Simulation summary

1. titanium tantalum niobium oxide TiTa2NbO8 [Immm], +2% uniaxial strain along [100]: r2SCAN length of lattice vector a 6.033 Å, b lattice parameter 6.756 Å, lattice parameter c 6.817 Å, theoretical density 7.538 g/cm^3, mean NN distance 2.014 Å, minimum distance from Nb to its nearest neighbors 2.036 Å
2. ruthenium germanide RuGe [Pnma]: r2SCAN N(E) within ~0.2 eV of E_F 0.780 states/eV per atom
3. yttrium aluminum nitride Y3AlN4 [R-3m]: LDA E_f -1.83 eV atom⁻¹
4. fluorite-type AuGa2: PBEsol (remark: without LO-TO splitting) highest-frequency Γ mode without LO–TO splitting 148 1/cm
5. In2AlNSb2 [C2/m]: PET-MAD-S 1.6 (machine-learned potential) wavenumber of the lowest-lying optical phonon at the Brillouin zone centre (negative if imaginary) 15.27 1/cm
6. InAlSb2 [P3m1]: PET-OMat-S (machine-learned potential) bulk elastic modulus 43 GPa
7. In2Al3BN6 [Cm]: SevenNet-0 (machine-learned potential) atomic volume 11.3 A^3/atom
8. indium gallium aluminum nitride InGaAl2N4 [P-42m]: PBE wavenumber of the lowest-lying optical phonon at the Brillouin zone centre (negative if imaginary) 152.1 1/cm, relative permittivity ε_r (electronic contribution, averaged over directions) 5.756, zero-frequency electronic refractive index (directional average) 2.399
9. MgZn2O3 [C2/m], C2/m order with 50% unlike pairs: PBE+D3(BJ) calculated energy band gap 1.63 eV [observed: MgZn2O3 (alloy, P63mc): band gap = 3.99 eV (film, optical transmission)]
10. RbYOTe [Pmm2]: MACE-MPA-0 (machine-learned potential) (remark: without LO-TO splitting) highest-frequency Γ mode without LO–TO splitting 361 1/cm
11. sodium tantalum niobium oxide Na2TaNbO6 [Pmm2]: MACE-MPA-0 (machine-learned potential) atomic volume 12.9 A^3/atom
12. potassium magnesium tin fluoride K2MgSnF6 [Fm-3m], at 5 GPa: PET-OMat-S (machine-learned potential) atomic volume 15.5 A^3/atom
13. L10 PtPd, -0.5% biaxial strain in the (001) plane: PBEsol atomic volume 14.7 A^3/atom
14. chromium(III) selenide [R-3]: r2SCAN (remark: doubtful: it includes the strain energy of another functional's geometry) E_f -0.78 eV atom⁻¹ [observed: Cr2Se3 (γ): formation enthalpy = -246.7 kJ/mol (298 K)]
15. B1 hafnium nitride: revTPSS N(E) within ~0.2 eV of E_F 0.303 states/eV per atom, Fermi-surface average of v_F 10.91 10⁵ m/s
16. RuTi2 intermetallic [Fm-3m]: MACE-MPA-0 (machine-learned potential) atomic volume 17.9 A^3/atom
17. anatase titanium dioxide [I4_1/amd], +1% uniaxial strain along [110]: PBEsol total energy per atom referenced to zero strain 0.584 meV/atom, uniaxial normal stress (compression negative) 1.716 GPa
18. thallium sodium chloride TlNaCl2 [P4/mmm]: PBEsol calculated energy band gap 2.73 eV
19. PdPt5GeSi5 [Pm]: r2SCAN (remark: doubtful: it includes the strain energy of another functional's geometry) E_f -0.54 eV atom⁻¹
20. tetragonal strontium hafnate, +0.75% uniaxial strain along [100]: PBE (remark: without LO-TO splitting) highest-frequency Γ mode without LO–TO splitting 801 1/cm
21. Re2Mo2SSe7 [P3m1]: rev-vdW-DF2 N(E) within ~0.4 eV of E_F 0.476 states/eV per atom
22. AlB3N4 [Imm2]: PET-MAD-S 1.6+D3(BJ) (machine-learned potential) (remark: without LO-TO splitting) highest-frequency Γ mode without LO–TO splitting 1542 1/cm
23. HfZr3O8 [P-4m2]: PBE atomic volume 11.5 A^3/atom
24. BaSrTi2O6 [Amm2]: PBEsol atomic volume 12.3 A^3/atom
25. HZO [R-3m]: PBE0@PBE calculated minimum direct energy gap 6.351 eV
26. FeB-type YNi: PBE length of lattice vector a 7.154 Å, b lattice parameter 4.124 Å, lattice parameter c 5.492 Å, theoretical density 6.050 g/cm^3, mean NN distance 2.702 Å, minimum distance from Y to its nearest neighbors 2.885 Å [observed: a = 7.12 Å (single crystal, single-crystal rotation and Weissenberg X-ray photographs, on the paper's own axes)]
27. Ca3Pb intermetallic [Pm-3m], +1.6% uniaxial strain along [001], other dimensions held: r2SCAN calculated energy band gap 0.00 eV
28. VSnSe4 [P-3m1], +0.75% uniaxial strain along [11-20]: PBE+D3(BJ) mean ε_trans -0.263 %
29. WFeZn2 [P4/mmm]: PET-OMat-S (machine-learned potential) E_f 0.17 eV atom⁻¹
30. Ga3AlN3P [Cm], -2% uniaxial strain along [001]: PBEsol atomic volume 13.0 A^3/atom
31. CoRh2 [Fm-3m]: SevenNet-0 (machine-learned potential) atomic volume 14.9 A^3/atom
32. AgAlSSe [Cc], -1.5% biaxial strain in the (010) plane: PBEsol+D3(BJ) hole effective mass m_h* harmonically averaged over directions 0.501 mₑ